With DFT-LDA, we obtain for the Ti-Au-Ga compound TiAuGa (F-43m) an electron band mass of 0.69 m₀. With DFT (PBEsol), we obtain for strontium mercury fluoride (Sr2HgF6) (Immm) a mean electronic dielectric constant ε∞ of 2.690 and a n∞ (orientational average) of 1.640. Calculations on TaMo2CN2 (Cm) with DFT (PBEsol) (remark: without LO-TO splitting) yield a top zone-centre optical mode of 690 cm-1. Calculations on ordered Mg0.5Cd0.5Se (P-4m2) (constrained to the MgCdS2 lattice) with r2SCAN meta-GGA yield a mean NN distance of 2.473 Å and a mean distance between the selenium site and the 4 closest atoms of 2.497 Å. Calculations on the La-Pt-Al compound La2PtAl3 (R-3m) (under 1 GPa) with WC yield a density of electronic states g(E) within roughly 0.2 eV on either side of the Fermi level of 0.548 states/eV per atom. Calculations on HfGeO4 (I41/a) (+1.2% biaxial strain in the (001) plane) with HSE06 hybrid DFT yield a calculated min. direct gap of 6.131 eV. Calculations on the Sc-Ag-Zn compound Sc3Ag2Zn3 (P-62m) with DFT-LDA (remark: doubtful: it includes the strain energy of another functional's geometry) yield an E_f of -0.22 eV per atom. With r2SCAN meta-GGA, we obtain for LaCu2Ga (R-3m) a crystal density of 7.150 g/cm^3, a mean NN distance of 2.610 Å, a cell parameter a of 4.228 Å, a cell parameter along the c axis of 15.11 Å and a mean distance between the copper site and the 10 closest atoms of 2.785 Å. Calculations on the Ag-Cu-Al compound Ag2CuAl (P4mm) with HSE06 hybrid DFT yield a density of electronic states g(E) within roughly 0.2 eV on either side of the Fermi level of 0.229 states/eV per atom and a mean carrier speed at the Fermi energy of 10.84 10⁵ m/s. Calculations on Ga4SnSb2Te (I-42m) (under 2 GPa) with DFT-LDA yield a volume of 27.2 Å3/atom. Calculations on barium zirconium platinum oxide (Ba2ZrPtO6) (Fm-3m) with DFT (PBEsol) (remark: doubtful) yield an electron band mass of 0.42 m₀. Calculations on the Fe-Co compound Fe2Co (I4/mmm) (under 8 GPa) with DFT (PBEsol) yield a net magnetization of 2.27 μB/atom. Calculations on the Li-Ti-Pt-Al compound LiTiPtAl (F-43m) (constrained to the LiTiPtIn lattice) with HSEsol yield a calculated energy gap of 1.46 eV. With r2SCAN meta-GGA, we obtain for HgCu2SiS2Se2 (Fmm2) (remark: without LO-TO splitting) a top zone-centre optical mode of 466 cm-1. With HSE06 hybrid DFT, we obtain for Hf4AgC2S (P-6m2) a calculated energy gap of 0.00 eV. With r2SCAN meta-GGA, we obtain for lanthanum yttrium sulfide (La3YS6) (P3m1) (-1.5% (11-20) biaxial strain) a calculated min. direct gap of 2.487 eV. With HSE06 hybrid DFT, we obtain for the Ca-La-Cd compound CaLa2Cd3 (P4/mmm) (constrained to the CaLa2Zn3 lattice) a density of electronic states g(E) within roughly 0.2 eV on either side of the Fermi level of 0.728 states/eV per atom. With r2SCAN meta-GGA, we obtain for CuHgAs (P63mc) a density of electronic states g(E) within roughly 0.2 eV on either side of the Fermi level of 0.335 states/eV per atom. With PBEsol+DMFT, we obtain for nickel germanide (NiGe) (P2_13) a maximum long-time d-shell magnetic moment in the paramagnetic phase of 0.041 μ_B, a largest equal-time local magnetic moment of any d shell of 0.973 μ_B and a m*/m_band of 1.187. Calculations on tantalum zirconium carbide (TaZrC) (P31m) (constrained to the TaNbC lattice) with r2SCAN meta-GGA yield a phonon-limited basal-plane resistivity at 300 K of 78.14 μΩ·cm, a c-axis electron-phonon resistivity at 300 K of 71.38 μΩ·cm, an electron-phonon coupling constant λ of 0.504 and an average distance an electron travels between collisions at 300 K of 3.140 nm. Calculations on NaICl2 (P63/mmc) with DFT (PBEsol) yield a mean electronic dielectric constant ε∞ of 3.296 and a n∞ (orientational average) of 1.816. Calculations on zirconium ruthenium tin germanide (Zr3Ru6SnGe2) (Immm) with PET-OMat-S (machine-learned potential) yield an E_f of -0.58 eV per atom. Calculations on rubidium thallium indium selenide (RbTlIn2Se2) (P-1) with r2SCAN meta-GGA yield a volume of 31.5 Å3/atom. With DFT (PBEsol), we obtain for calcium tungsten oxide (Ca3WO6) (C2/m) a volume of 12.9 Å3/atom. Measurements on Ca3WO6 (P21/c) find a volume of 12.91 Å³/atom (diffraction).